Simulation summary

With LDA (VWN), we obtain for B2 YZn (Pm$\bar{3}$m) (remark: doubtful) a D(E) averaged from about 0.4 eV below to about 0.4 eV above E$_F$ of 0.928 states/eV per atom.
Calculations on niobium with r²SCAN yield a D(E) averaged from about 0.4 eV below to about 0.4 eV above E$_F$ of 1.345 states/eV per atom, a Drude ħω_p (rms average over x, y and z) of 9.281 eV and a (ρλ)_avg over directions of 3.959 10⁻¹⁶ Ω m². In the lab, it shows a plasma energy of 7.91 eV (from infrared Drude fit, optical) and a product of resistivity and mean free path of 3.7 10⁻¹⁶ Ω m² (the empirical constant of Goodman and Kuhn).
With PBEsol, we obtain for B2 RuTi a D(E) averaged from about 0.4 eV below to about 0.4 eV above E$_F$ of 0.285 states/eV per atom, a G$_{Hill}$ of 114.8 GPa, a Young's modulus (Voigt–Reuss–Hill average) of 296.2 GPa, a C$_{11}$ of 445.7 GPa, a C$_{12}$ of 129.1 GPa and a C$_{44}$ of 92.45 GPa.
With PBE, we obtain for ordered Zr$_{0.75}$Ti$_{0.25}$C (Pm$\bar{3}$m) a D(E) averaged from about 0.4 eV below to about 0.4 eV above E$_F$ of 0.169 states/eV per atom and a formation energy referenced to the Fm$\bar{3}$m phases of ZrC and TiC of 60.71 meV per atom.
With PBE, we obtain for D022 NbAl3 (I4/mmm) a D(E) averaged from about 0.4 eV below to about 0.4 eV above E$_F$ of 0.162 states/eV per atom.
With PBEsol, we obtain for AgIr$_2$Y$_3$ (P$\bar{3}$m1) a D(E) averaged from about 0.4 eV below to about 0.4 eV above E$_F$ of 0.461 states/eV per atom, a G$_{Hill}$ of 45.10 GPa, a Young's modulus (Voigt–Reuss–Hill average) of 120.2 GPa, a maximum zone-centre phonon frequency ω$_{max}$ of the modelled cell of 192.9 cm^-1, a formation energy referenced to the Pm$\bar{3}$m phases of YIr and YAg of -46.32 meV per atom and a Poisson's ratio (Hill) of 0.333.
With LDA, we obtain for palladium a D(E) averaged from about 0.4 eV below to about 0.4 eV above E$_F$ of 1.715 states/eV per atom.
Calculations on ScCo2Si2 (I4/mmm) with LDA yield a D(E) averaged from about 0.4 eV below to about 0.4 eV above E$_F$ of 0.520 states/eV per atom.
Calculations on AuMo (Pm$\bar{3}$m) with PBE yield a D(E) averaged from about 0.4 eV below to about 0.4 eV above E$_F$ of 1.417 states/eV per atom and a mixing energy relative to Mo and Au in the Im$\bar{3}$m structure of 589.1 meV per atom.
With PBE, we obtain for AlB2-type zirconium diboride a D(E) averaged from about 0.4 eV below to about 0.4 eV above E$_F$ of 0.095 states/eV per atom.
With r²SCAN, we obtain for Al$_2$CoNi (P4/mmm) a D(E) averaged from about 0.4 eV below to about 0.4 eV above E$_F$ of 0.283 states/eV per atom, a spin polarization ratio near the Fermi energy of 19.40 % and a max. atomic spin moment m$_s$ of 0.973 μB.
With LDA, we obtain for LuMg$_3$Sc$_2$ (P$\bar{3}$m1) a D(E) averaged from about 0.4 eV below to about 0.4 eV above E$_F$ of 1.064 states/eV per atom, a maximum zone-centre phonon frequency ω$_{max}$ of the modelled cell of 258.7 cm^-1 and a formation energy referenced to the Pm$\bar{3}$m phases of MgLu and MgSc of 5.662 meV per atom.
With PBEsol, we obtain for Hf2ZrB6 (R-3m) a D(E) averaged from about 0.4 eV below to about 0.4 eV above E$_F$ of 0.090 states/eV per atom, a G$_{Hill}$ of 249.3 GPa, a Young's modulus (Voigt–Reuss–Hill average) of 567.0 GPa, a maximum zone-centre phonon frequency ω$_{max}$ of the modelled cell of 808.4 cm^-1, a formation energy referenced to the P6/mmm phases of HfB$_2$ and ZrB$_2$ of 0.611 meV per atom and a Poisson's ratio (Hill) of 0.137.
With LDA, we obtain for D03 Ta$_3$W a D(E) averaged from about 0.4 eV below to about 0.4 eV above E$_F$ of 1.012 states/eV per atom and a mixing energy relative to W and Ta in the Im$\bar{3}$m structure of -51.51 meV per atom.
With LDA, we obtain for AsPdS (P2$_1$3) (same cell size and shape as NiAsS) a D(E) averaged from about 0.4 eV below to about 0.4 eV above E$_F$ of 0.416 states/eV per atom.
With r²SCAN, we obtain for Ru$_2$Ti (I4/mcm) (same cell size and shape as TiSb$_2$) a D(E) averaged from about 0.4 eV below to about 0.4 eV above E$_F$ of 1.527 states/eV per atom.
Calculations on rock-salt LaSb (Fm-3m) with WC yield a D(E) averaged from about 0.4 eV below to about 0.4 eV above E$_F$ of 0.191 states/eV per atom.
Calculations on RhPt (P4/mmm) with PBE yield a D(E) averaged from about 0.4 eV below to about 0.4 eV above E$_F$ of 1.671 states/eV per atom and a mixing energy relative to Pt and Rh in the Fm$\bar{3}$m structure of -5.588 meV per atom.
Calculations on AlB2-type vanadium diboride (P6/mmm) with r²SCAN yield a D(E) averaged from about 0.4 eV below to about 0.4 eV above E$_F$ of 0.350 states/eV per atom.
With PBE, we obtain for ZrTi3N4 (Pm-3m) a D(E) averaged from about 0.4 eV below to about 0.4 eV above E$_F$ of 0.435 states/eV per atom and a formation energy referenced to the Fm$\bar{3}$m phases of TiN and ZrN of 56.91 meV per atom.
Calculations on bcc barium with PBE yield a D(E) averaged from about 0.4 eV below to about 0.4 eV above E$_F$ of 1.490 states/eV per atom.
Calculations on Ag$_3$Ca (Pm$\bar{3}$m) with PW91 yield a D(E) averaged from about 0.4 eV below to about 0.4 eV above E$_F$ of 0.442 states/eV per atom.
Calculations on C$_3$Hf$_4$N (Pm$\bar{3}$m) with r²SCAN (remark: doubtful) yield a D(E) averaged from about 0.4 eV below to about 0.4 eV above E$_F$ of 0.160 states/eV per atom.
With LDA, we obtain for ordered YSb$_{0.5}$P$_{0.5}$ (P4/mmm) a D(E) averaged from about 0.4 eV below to about 0.4 eV above E$_F$ of 0.139 states/eV per atom and a formation energy referenced to the Fm$\bar{3}$m phases of YSb and YP of 111.6 meV per atom.
Calculations on Mg$_3$PbSe$_4$ (Pm$\bar{3}$m) with r²SCAN yield a D(E) averaged from about 0.4 eV below to about 0.4 eV above E$_F$ of 0.025 states/eV per atom.
Calculations on AgLi (P4/mmm) (m/n superlattice, m = 1, n = 1) with r²SCAN yield a D(E) averaged from about 0.4 eV below to about 0.4 eV above E$_F$ of 0.275 states/eV per atom, a Drude ħω_p (rms average over x, y and z) of 7.777 eV, an ω$_p$ (basal plane) of 7.855 eV, a c-axis Drude plasma frequency of 7.620 eV, a (ρλ)_avg over directions of 9.632 10⁻¹⁶ Ω m² and an in-plane ρ$_0$ × λ (⊥ c) of 9.499 10⁻¹⁶ Ω m².
Calculations on LaP$_2$Sc (P4/mmm) with WC yield a D(E) averaged from about 0.4 eV below to about 0.4 eV above E$_F$ of 0.189 states/eV per atom.
Calculations on cubic Laves phase Au$_2$Bi with rSCAN yield a D(E) averaged from about 0.4 eV below to about 0.4 eV above E$_F$ of 0.250 states/eV per atom.
With PBEsol, we obtain for iridium a D(E) averaged from about 0.4 eV below to about 0.4 eV above E$_F$ of 0.941 states/eV per atom.
With PBEsol, we obtain for hexagonal close-packed magnesium (remark: doubtful) a D(E) averaged from about 0.4 eV below to about 0.4 eV above E$_F$ of 0.362 states/eV per atom.
With WC, we obtain for rock-salt ScSe (Fm-3m) a D(E) averaged from about 0.4 eV below to about 0.4 eV above E$_F$ of 0.578 states/eV per atom.
With PBEsol, we obtain for B$_6$Hf$_2$V (R$\bar{3}$m) a D(E) averaged from about 0.4 eV below to about 0.4 eV above E$_F$ of 0.253 states/eV per atom, a G$_{Hill}$ of 237.6 GPa, a Young's modulus (Voigt–Reuss–Hill average) of 550.6 GPa, a maximum zone-centre phonon frequency ω$_{max}$ of the modelled cell of 872.6 cm^-1, a formation energy referenced to the P6/mmm phases of HfB$_2$ and VB$_2$ of 69.63 meV per atom and a Poisson's ratio (Hill) of 0.159.